DFT results

Within PET-OMat-S (machine-learned potential), NaSb in P6₃/mmc, No. 194 (initial structure: NiAs type) is found to have a formation energy of 0.15 eV/atom. In experiments on NaSb (P21/c), the formation enthalpy is -66.2 kJ/mol, or -0.343 eV per atom (at 298 K).

Within rSCAN, Ni₂PtPd₂Fe₅ in P4mm, No. 99 is found to have a net magnetization of 1.76 μ_B/atom.

Within MACE-MPA-0 (machine-learned potential), S in Pmma, No. 51 (remark: doubtful: it relaxed to a cell whose proportions differ from the given one's by over 8%) is found to have a B0 of 20 GPa. When S (Fddd) is measured, the bulk modulus is 7.8 GPa (298 K).

LuLiCs₂Cl₆ in R-3m, No. 166 was studied in r2SCAN meta-GGA, where its formation energy equals -2.43 eV/atom.

Within GGA-PBE, rock-salt YAs in Fm-3m (at 3 GPa) is found to have a V/N of 23.8 A^3/atom. As measured, YAs (Fm-3m) at ambient pressure has a volume of 24.21 Å³/atom (diffraction).

CoVSi in F-43m, No. 216 (+3% [001] uniaxial strain, lateral dimensions fixed) was studied in r2SCAN meta-GGA, where its calculated band gap Eg equals 0.74 eV.

Within GW (G0W0 from PBE), rock-salt LiCl in Fm-3m (-0.8% uniaxial strain along [001]) is found to have a calculated band gap Eg of 9.09 eV. In the lab, unstrained LiCl (NaCl structure, Fm-3m) shows a band gap of 9.4 eV.

Within PBE0@PBE, SnGeSi₂O₈ in Pmmm, No. 47 (+1% isotropic strain within the (001) plane) is found to have a calculated minimum direct band gap of 4.511 eV.

Within GGA-PBEsol, Ga3P2As in P3m1 (+3.6% shear strain between [1-100] and [0001]) is found to have an average nearest-neighbor distance of 2.364 Å, a distance from gallium to the closest atom in its first coordination shell of 2.352 Å and a longest Ga bond length in the first coordination shell of 2.446 Å.

Ti4SiC in Imma was studied in PET-OMAD-S (machine-learned potential), where its formation energy equals -0.31 eV/atom.

Within PBE+D3, Al₂Li₃ in R-3m, No. 166 is found to have a calculated band gap Eg of 0.00 eV.

MnScC₂ in R-3m, No. 166 was studied in SevenNet-0 (machine-learned potential) (remark: doubtful: it relaxed to a cell whose proportions differ from the given one's by over 8%), where its V/N equals 9.8 A^3/atom.

Within DFT-LDA, CdI2-type MgI2 in P-3m1 (-1.2% biaxial strain in the (0001) plane) is found to have a calculated minimum direct band gap of 3.562 eV.

rock-salt BaSe in Fm-3m (+1.6% biaxial strain in the (001) plane) was studied in rev-vdW-DF2, where its elastic strain energy equals 5.452 meV/atom and its average in-plane normal stress (+ tensile, − compressive) equals 1.433 GPa.

SnCdO2 in P4mm was studied in PBE+D3(BJ), where its calculated density equals 6.549 g/cm^3, its average nearest-neighbor distance equals 2.214 Å, its length of lattice vector a equals 3.950 Å and its mean distance between the cadmium site and the 4 closest atoms equals 2.239 Å.

21R-SiC (uniaxial strain ε = +1.5% along [1-100]) was studied in GGA-PBE, where its electron effective mass equals 0.44 m_0. In the lab, unstrained SiC (phase not stated) shows an electron mass of 0.6 m_e (mean value).

Hf4CN in P2/c was studied in GGA-PBE, where its calculated band gap Eg equals 0.00 eV.

Within GGA-PBEsol, Ga₂CdPdNa in P4/nmm, No. 129 (at the lattice parameters of SrPdCdGa₂) is found to have a calculated band gap Eg of 0.00 eV.

Within PET-MAD-S 1.6 (machine-learned potential), w-BN (-1.5% isotropic strain within the (0001) plane) is found to have a V/N of 5.7 A^3/atom. In experiments on unstrained BN (F-43m), the volume is 5.91 Å³/atom (diffraction).

LaCd2Ge2 in P-3m1 was studied in PET-OMat-S (machine-learned potential), where its second-order elastic constant C44 equals 10.53 GPa, its Voigt-Reuss-Hill Poisson ratio ν_VRH equals 0.353, its polycrystalline longitudinal sound velocity equals 3.458 km/s, its polycrystalline transverse sound velocity equals 1.649 km/s and its θD from elastic constants equals 187.8 K.

Within HSE06@PBE, BiBaLi in P-62m, No. 189 is found to have a calculated band gap Eg of 1.04 eV.

Within GGA-PBEsol, AlCo in R-3m, No. 166 (+2% isotropic strain within the (0001) plane) is found to have a perpendicular strain ε⊥ along the (0001) normal of -1.101 %.

Within GW (G0W0 from PBE), Al₃YN₄ in Pm, No. 6 is found to have a calculated minimum direct band gap of 4.122 eV.

NbTaAgNaO₆ in R3, No. 146 was studied in MACE-MPA-0 (machine-learned potential), where its shear modulus (VRH average) equals 28.90 GPa, its aggregate Young's modulus Y (VRH) equals 77.10 GPa, its second-order elastic constant C11 equals 182.2 GPa, its second-order elastic constant C12 equals 98.09 GPa, its second-order elastic constant C13 equals 35.91 GPa and its second-order elastic constant C33 equals 81.21 GPa.

Hg₄SSe₂Te in P3m1, No. 156 was studied in GGA-PBE, where its second-order elastic constant C44 equals 11.20 GPa, its Voigt-Reuss-Hill Poisson ratio ν_VRH equals 0.356, its polycrystalline longitudinal sound velocity equals 2.797 km/s, its polycrystalline transverse sound velocity equals 1.324 km/s and its θD from elastic constants equals 140.6 K.

Within SCAN, TiHfPb₂O₆ in Fm-3m, No. 225 is found to have a calculated band gap Eg of 2.81 eV.

Within BLYP, Ta3SbO10 in Pm (remark: doubtful: it includes the strain energy of another functional's geometry) is found to have a formation energy of -2.53 eV/atom.

Within AM05, LuAgSe2 in P212121 (-1.2% uniaxial strain along [100]) is found to have a calculated minimum direct band gap of 1.212 eV.

Within GGA-PBE, H2CdGeO4 in Pm (remark: doubtful: it includes the strain energy of another functional's geometry) is found to have a formation energy of -1.21 eV/atom.

Within MACE-MPA-0 (machine-learned potential), Li2MgC2O6 in R-3 is found to have a second-order elastic constant C11 of 158.2 GPa, a second-order elastic constant C12 of 23.23 GPa, a second-order elastic constant C13 of -17.01 GPa, a second-order elastic constant C33 of 71.07 GPa and a second-order elastic constant C44 of -3.46 GPa.

Sn₃SSe₅ in P3m1, No. 156 (+2% isotropic strain within the (0001) plane) was studied in PBE+D3, where its calculated minimum direct band gap equals 0.375 eV. In the lab, unstrained Sn3SSe5 (alloy, P-3m1) shows an optical gap of 1.41 eV (300 K, piezoreflectance).

Within PET-OMat-S (machine-learned potential), Ba2CaSi6 in P-3m1 is found to have a wavenumber of the lowest-lying optical phonon at the Brillouin zone centre (negative if imaginary) of 64.85 1/cm.